Calculated properties

According to vdW-DF-cx, ε-gallium selenide has a calculated energy band gap of 0.79 eV. In experiments on GaSe (P-6m2), the band gap is 2.01 eV (hexagonal layered, 300 K, photoluminescence).
According to r2SCAN+rVV10, Ag₄Ba₄Li₂K₂Po₃Te₉ (space group Pmm2) has a heat of formation of -1.08 eV/atom.
At the r2SCAN meta-GGA level, the (102) surface of BeSiB2As4 (space group I-4) shows a surface energy σ of 1.17 J m-2.
At the r2SCAN+rVV10 level, Ba3ScTe5 (space group P63/mcm) shows a compression modulus of 36 GPa.